At the PBE+U level, potassium metatantalate in Cmcm, No. 63 shows a theoretical smallest direct gap of 4.141 eV. In experiments on KTaO3 (Pm-3m), the smallest direct gap is 4.15 eV (295 K, spectroscopic ellipsometry). According to PBE+D3, CdBiO2Cl in P21/m, No. 11 (-1% uniaxial strain along [001]) has a theoretical smallest direct gap of 3.060 eV. According to MS2, AgAl5Te8 in F-43m, No. 216 has a theoretical smallest direct gap of 0.600 eV. At the HSE06@PBE level, B2NP in R3m, No. 160 (+1.5% biaxial strain in the (0001) plane, other dimensions held) shows a theoretical smallest direct gap of 2.196 eV.